Computed values

cubic CuRu3(111) slab (Pm-3m), thickness t = 8.6 Å
functional: vdW-DF-cx
workfunction: 4.98 eV

tetragonal CoCuNi(100) slab (I4mm), thickness t = 3.7 Å
functional: PBE
workfunction: 4.16 eV

rutile O2V(001) slab (P42/mnm), thickness t = 7.0 Å
functional: revPBE
workfunction: 4.40 eV
measured: O2V (P21/c): work function = 4.81 eV

rhombohedral ordered Sn0.5Ge0.5Sb(11-20) slab (R3m), thickness t = 7.3 Å
functional: LDA
remark: doubtful
workfunction: 4.67 eV

tetragonal CuO2Sn (P4mm), 2D sheet, 4L
functional: LDA
remark: doubtful
workfunction: 5.25 eV

trigonal Mn2NiO3(10-10) slab (P-3m1), thickness t = 8.0 Å
functional: PBEsol
remark: doubtful
workfunction: 4.12 eV

tetragonal Sb2Ti(101) slab (I4/mcm), thickness t = 10.8 Å
functional: PBEsol
workfunction: 4.26 eV

rhombohedral CoO2Pt(11-20) slab (R-3m), thickness t = 5.7 Å
functional: r2SCAN+rVV10
workfunction: 5.12 eV

half-Heusler MnPtSb(110) slab, thickness t = 11.0 Å
functional: r²SCAN
workfunction: 4.65 eV

monoclinic PdSeTe(010) slab (P21/c), thickness t = 9.6 Å
functional: r²SCAN
workfunction: 4.90 eV

SSc, (001)-cut slab, thickness ≈ 8 Å, In substituted for the outermost Sc
functional: PBE
workfunction: 4.53 eV

orthorhombic ordered In0.5Al0.5N(010) slab (Pmn21), thickness t = 11.8 Å
functional: LDA
workfunction: 5.20 eV

trigonal C2NNbZr2(10-10) slab (P-3m1), thickness t = 5.6 Å
functional: AM05
workfunction: 3.38 eV

SnCdTe2 (R-3m), (11-20) surface, 8.7 Å film
functional: LDA
workfunction: 4.59 eV

rhombohedral Sb(0001) slab, thickness t = 11.0 Å
functional: PBEsol
workfunction: 4.40 eV
measured: Sb (R-3m): work function = 4.56 eV (mean of literature values, surface cleanliness less certain)

TiTaSi4 (Amm2), (010) surface, 7.1 Å film
functional: PBE
workfunction: 4.66 eV

orthorhombic Fe5Ni(100) slab (Cmmm), thickness t = 6.0 Å
functional: PBE
workfunction: 4.75 eV

3R-S2Ta (R3m), 2D sheet, 2L
functional: r2SCAN+D3(BJ)
workfunction: 6.08 eV
measured: S2Ta (P63/mmc): work function = 5.6 eV

trigonal GeS6SrTe(11-20) slab (P312), thickness t = 9.5 Å
functional: PBEsol
remark: doubtful: the cells may differ in a second way, such as a distortion that only some of them made, so their differences needn't come from the stated change
workfunction: 5.48 eV

TaNi3 (Pmmn), (100) surface, 8.5 Å film
functional: PBE
workfunction: 4.80 eV

ReRh, (110)-cut slab, ~10 Å slab cut parallel to {100} of the cubic parent structure, with Cu occupying the outermost Rh sites
functional: PBE
workfunction: 4.61 eV

FeB-type YPt (Pnma), (010) surface, 4.5 Å film
functional: PBE
workfunction: 3.45 eV

trigonal AuGe2SbTe5(11-20) slab (P3m1), thickness t = 8.5 Å
functional: LDA
workfunction: 4.79 eV

monoclinic ReS3TeW (P21/m), 2D sheet, 1 monolayer
functional: LDA
remark: doubtful
workfunction: 4.92 eV